1. La2FeZnO6 (R-3): DFT (LDA) calculated electronic band gap 0.0 eV
2. Rb2TeO3 (P321), +1.5% biaxial strain in the (0001) plane: DFT (r2SCAN) calculated electronic band gap 3.9 eV
3. GeSi2C2Sn (P3m1): hybrid DFT (HSE06) calculated electronic band gap 0.0 eV
4. TiSnSe4 (P2221), on the lattice of TiSnS4: SOGGA calculated electronic band gap 0.4 eV
5. Al2Si2S5O (Cm): hybrid DFT (HSE06) calculated electronic band gap 2.9 eV
6. cubic antiperovskite Ca3GeO (Pm-3m): SCAN0 calculated electronic band gap 1.4 eV; vs observed: Ca3GeO (Imma): band gap 0.8 eV (powder, diffuse reflectance)
7. AgAl3 (Cmcm): DFT (PBEsol) calculated electronic band gap 0.0 eV
8. Ta5VSe4 (Cmmm): DFT (LDA) calculated electronic band gap 0.0 eV
9. Zn6S5Se (Pmm2): B1WC calculated electronic band gap 2.8 eV
10. ZrHf3C4 (Cmmm): optB88-vdW calculated electronic band gap 0.0 eV
11. Al4NP2Sb (P-4m2), +0.8% biaxial strain in the (110) plane: hybrid DFT (HSE06) calculated electronic band gap 0.8 eV
12. Mg4ZnSSe4 (R3m): SCAN calculated electronic band gap 2.5 eV
13. ScAuSe2 (R3m): LDA+SOC calculated electronic band gap 0.0 eV
14. Cd3Zn3S2Se4 (P3m1), [1-100] axis strained uniaxially by +0.8%: DFT (PBEsol) calculated electronic band gap 0.7 eV
15. In2AlAsSb2 (I-4m2), ε_biax = +3% in the (001) plane: TPSSh calculated electronic band gap 0.4 eV
16. Ga2AlBSb4 (I-42m): DD-r²SCANH calculated electronic band gap 1.0 eV
17. W2IrNi (Pmm2), -3% uniaxial strain along [100]: r²SCAN+SOC calculated electronic band gap 0.0 eV
18. Zn2SeTe (P3m1), at 0.5 GPa: DFT (r2SCAN) calculated electronic band gap 1.0 eV; vs observed: ZnSe0.5Te0.5 (alloy, F-43m) at ambient pressure: band gap 2.12 eV
19. La2InFeO6 (R-3): HISS (remark: not the ground state) calculated electronic band gap 4.3 eV
20. BaAg2SiS3Se (P1): DFT (r2SCAN) calculated electronic band gap 1.2 eV
21. ZrTiCu (Imma): hybrid DFT (HSE06) calculated electronic band gap 0.0 eV
22. Ba3TaN3 (Cmcm): HSE12s calculated electronic band gap 1.0 eV
23. KLi4CuO2Se (P4/mmm): hybrid DFT (HSE06) calculated electronic band gap 2.8 eV
24. Mg2CdZnSe4 (P-4m2): hybrid DFT (HSE06) calculated electronic band gap 2.6 eV